Calculated properties

HgPBr (Cm)
functional: DFT (LDA)
volume: 25.5 Å³ per atom

ScGa4Al3N8 (Pm), uniaxial [100] strain of -1%
functional: PET-OMat-S (machine-learned potential)
energy relative to the unstrained cell: 0.929 meV/atom
uniaxial stress, positive in tension: -2.535 GPa

WC-type NbN
functional: DFT-PBEsol
bulk modulus: 341 GPa
expt.: NbN (hexagonal epsilon-NbN, P63/mmc): bulk modulus 373.3 GPa (ceramic, 300 K, ultrasonic interferometry)

Pb2ZrNbO6 (P4mm)
functional: DFT-PBE
density of states within about 0.2 eV of the Fermi level: 0.275 states/eV per atom
energy relative to the Fm-3m structure: -8.10 meV/atom